Computed values

Crystal, Space group, Case, Method, Remark, Result, expt.
Cr2Cu2SbS6, C2/m, -, HLE17, -, maximum spin magnetic moment on a single atom 3.279 μB, -
TmC3O6H3, R3m, -, HSE06, -, maximum spin magnetic moment on a single atom 1.988 μB, -
PuOF (plutonium oxyfluoride), P4/nmm, -, PBEsol+U+SOC, -, maximum spin magnetic moment on a single atom 4.720 μB; maximum on-site orbital magnetic moment (absolute value) 3.400 μB, -
TiAu2Cu(110) surface, P4/mmm, 4.2 Å film, GGA-PBEsol, doubtful, maximum spin magnetic moment on a single atom 0.753 μB, -
K2IrO4, C2/m, -, vdW-DF-cx, "doubtful: differences from other cells or methods may come from unequal k-meshes, smearings or other settings", maximum spin magnetic moment on a single atom 0.452 μB, -
double perovskite Ba2NiMoO6, -, -, LDA, -, maximum spin magnetic moment on a single atom 1.565 μB, "ordered moment = 2.04 μB (for Ni, neutron powder diffraction)"
SrH2S2, P-3m1, "neutral H vacancy, 45-atom cell", rVV10, "doubtful: differences from other cells or methods may come from unequal k-meshes, smearings or other settings", maximum spin magnetic moment on a single atom 0.688 μB, -
Ga20SnP15Sb6, Cm, -, r²SCAN, doubtful, maximum spin magnetic moment on a single atom 0.056 μB, -
nickel(II) orthosilicate spinel, -, -, SCAN+rVV10, -, maximum spin magnetic moment on a single atom 1.674 μB, "Ni2SiO4 (Pnma): ordered moment = 2.03 μB (for Ni, 2 K, neutron powder diffraction)"
SrCrMn2F8, Cmmm, "(010) surface, 11.1 Å film", HISS, not the ground state, maximum spin magnetic moment on a single atom 4.484 μB, -
MgVO2, I41/amd, -, AM05, -, maximum spin magnetic moment on a single atom 2.235 μB, -
CuTiO3 (copper titanate), P-1, -, LDA, -, maximum spin magnetic moment on a single atom 0.000 μB, -
double perovskite barium dysprosium niobate, -, -, HSE06, -, maximum spin magnetic moment on a single atom 4.902 μB, -
AgRhGeS4, Imma, "neutral Ge vacancy, 28-atom cell", r²SCAN+rVV10, -, maximum spin magnetic moment on a single atom 0.405 μB, -
BaCoSe2O8, C2/m, -, GGA-PBEsol, doubtful: the cell isn't fully relaxed, maximum spin magnetic moment on a single atom 2.536 μB, -
CuB2SnO6, P-1, -, r²SCAN+rVV10, -, maximum spin magnetic moment on a single atom 0.737 μB, -
Cs2RbOCl, Cmcm, "P incorporated on the O sublattice, 1 in 6", r²SCAN, doubtful, maximum spin magnetic moment on a single atom 0.737 μB, -
double perovskite Ca2NiWO6(010) surface, -, 11.0 Å film, vdW-DF-cx, -, maximum spin magnetic moment on a single atom 1.554 μB, -
Mg7NiO8, P4/mmm, -, r²SCAN, -, maximum spin magnetic moment on a single atom 1.690 μB, -
CoPtF6, P-31c, -, r²SCAN+rVV10, -, maximum spin magnetic moment on a single atom 2.678 μB, -
CrMnO4, Cmcm, -, r²SCAN+rVV10, not the ground state, maximum spin magnetic moment on a single atom 3.861 μB, -
WMo2Cr, F-43m, -, HSEsol, doubtful, maximum spin magnetic moment on a single atom 0.002 μB, -
InMnTiS3, Cmcm, "neutral In interstitial, 36-atom cell", HSE06, not the ground state; doubtful, maximum spin magnetic moment on a single atom 3.903 μB, -
CuMoO4-III, P-1, -, WC, "not the ground state; doubtful: the run may have ended in a false, metastable or unconverged electronic or spin state", maximum spin magnetic moment on a single atom 0.000 μB, -